Simulation summary

vdW-DF-cx predicts that SnSe (tin selenide) (space group P4/nmm, #129) has a cell volume per atom of 26.7 Å³/atom. As measured, SnSe (Fm-3m) has a volume of 27.27 Å³/atom (diffraction).
r2SCAN meta-GGA predicts that Al3Ag4Mg (space group Im-3m, #229) has a cell volume per atom of 16.4 Å³/atom.
r2SCAN meta-GGA predicts that ThAuIn (space group P-62m) has a cell volume per atom of 24.6 Å³/atom.
HSEsol gives AlTlSe2 (space group I4/mcm, #140) a cell volume per atom of 25.3 Å³/atom.
PBE+U predicts that KCoO2 (space group I-42d) has a cell volume per atom of 16.2 Å³/atom. In experiments on KCoO2 (P4/nmm), the volume is 14.36 Å³/atom (diffraction).
r²SCAN+U gives MnLiPO5 (space group C2, #5) a cell volume per atom of 10.7 Å³/atom.
r2SCAN meta-GGA gives CrCaNaH6 (space group F-43m, #216) a cell volume per atom of 10.5 Å³/atom.
r2SCAN meta-GGA predicts that NaLi2AlH6 (space group P21) has a cell volume per atom of 9.1 Å³/atom.
HSE06+D3 gives HgAgI (space group F-43m, #216) a cell volume per atom of 29.1 Å³/atom.
r2SCAN meta-GGA gives Be2W2C3 (space group P63/mmc, #194) a cell volume per atom of 8.7 Å³/atom.
r²SCAN+rVV10 predicts that CsSrCl3 (cesium strontium chloride) (space group Pnma, #62) has a cell volume per atom of 34.7 Å³/atom.
r2SCAN meta-GGA predicts that PN2H (phospham) (space group P1, #1) has a cell volume per atom of 14.0 Å³/atom.
r2SCAN meta-GGA predicts that G-phase Al16Ni7Ti6 has a cell volume per atom of 13.9 Å³/atom.
r2SCAN meta-GGA gives GaLiSi2O6 (space group Pma2, #28) a cell volume per atom of 13.0 Å³/atom. Measurements on GaLiSi2O6 (P21/c) find a volume of 10.08 Å³/atom (250 K, diffraction).
r²SCAN+U predicts that CrFe3O6 (space group R32, #155) has a cell volume per atom of 10.1 Å³/atom.
r²SCAN+U+rVV10 gives MnLiCs2Cl6 (space group I4/mmm, #139) a cell volume per atom of 25.8 Å³/atom.
r²SCAN+U gives FeClF2 (space group P4/mmm, #123) a cell volume per atom of 17.6 Å³/atom.
DFT (PBE) predicts that delafossite silver cobalt oxide (space group R-3m, #166) has a cell volume per atom of 11.2 Å³/atom.
DFT (PBE) predicts that Nb6Ti2Zr (space group P-3m1, #164) has a cell volume per atom of 18.4 Å³/atom.
r2SCAN meta-GGA predicts that W2Ba3O6N2 (space group R-3m, #166) has a cell volume per atom of 17.2 Å³/atom.
r²SCAN+rVV10 gives LaSrRaI7 (space group C2/m, #12) a cell volume per atom of 74.6 Å³/atom.
r2SCAN meta-GGA gives CdHgK (space group Pmna, #53) a cell volume per atom of 31.4 Å³/atom.
r2SCAN meta-GGA predicts that AuCdF7 (space group P-1, #2) has a cell volume per atom of 12.9 Å³/atom.
r2SCAN meta-GGA gives MnAs (manganese arsenide) (space group P4/nmm, #129) a cell volume per atom of 21.8 Å³/atom. Experimentally, MnAs (Pnma) has a volume of 16.73 Å³/atom (diffraction).